tungsten sulfide W2S3 in P21/m, (001)-plane biaxial strain: -0.5% by r2SCAN → maximum distance from W to its first-shell neighbors 2.807 Å, strain along the (001) plane normal 0.305 %
Hf-Ti-In compound Hf3Ti2In3 in Immm by HSE03 → N(E) within ~0.2 eV of E_F 0.600 states/eV per atom
CrMn2I6 in C2/m by r2SCAN+rVV10 → maximum local spin moment 4.479 μ_B
Ni-Co compound Ni2Co7 in Immm, (100)-plane biaxial strain: +1% by PBEsol → volume 10.5 Å³/atom
C24H12B2N4S4 in P-1, pressurized to 1 GPa by vdW-DF3-opt1 → computed band gap 0.55 eV
Ba-Au-Bi compound BaAu4Bi4 in I4/m, using the CaAu4Bi4 cell parameters by PBEsol+D3(BJ) → N(E) within ~0.2 eV of E_F 0.357 states/eV per atom
HgPtF6 in R-3 by PBEsol → effective mass of electrons 2.41 mₑ
fcc Ar by HSE06+D3 → computed E_g (direct) 10.18 eV, VRH shear modulus G 1.06 GPa, elastic stiffness coefficient c44 1.51 GPa, Poisson's ratio (Hill) 0.381; vs experimental value: band gap 14.2 eV (exciton series limit in absorption and reflection), shear modulus 1 GPa (solid, 76.8 K, Hill average of single-crystal elastic constants), C44 0.98 GPa (solid, single crystal, 80 K), Poisson's ratio 0.27 (solid, 60 K, sonic)
titanium ruthenium silicide TiRuSi in Pnma, (001)-plane biaxial strain: -3% by r2SCAN → maximum distance from Ru to its first-shell neighbors 2.418 Å, strain along the (001) plane normal 3.705 %
barium strontium cobalt selenide Ba2SrCoSe6 in Fm-3m by PET-OMat-S (machine-learned potential) (remark: without LO-TO splitting) → highest optical phonon frequency at Γ 262 cm-1
Mn-Co-Pt-Ni compound MnCoPt2Ni2 in P2/m by PBEsol+SOC → net magnetization 1.08 μ_B/atom
FNb2O7Sb in Cmmm, (001)-plane biaxial strain: +3% by SevenNet-l3i5 (machine-learned potential) → volume 13.2 Å³/atom
calcium copper aluminum germanide CaCuAl4Ge2 in R-3m by r2SCAN → density 3.850 g/cc, nearest-neighbor distance averaged over all atoms 2.569 Å, cell parameter a 4.108 Å, c 31.59 Å, mean distance between the copper site and the 8 closest atoms 2.495 Å
TiMoCo3Pt3 in P-4m2, -2.25% biaxial strain in the (001) plane, other dimensions held by r2SCAN → N(E) within ~0.2 eV of E_F 0.632 states/eV per atom, spin polarization near the Fermi level -31.05 %, maximum local spin moment 1.716 μ_B
Sc-Pd-Ag compound Sc2Pd3Ag in P4mm, (001)-plane biaxial strain: +2% by r2SCAN → strain along the (001) plane normal -2.024 %
lanthanum yttrium oxide LaYO3 in R-3, pressurized to 3 GPa by PET-OMat-S (machine-learned potential) → volume 15.8 Å³/atom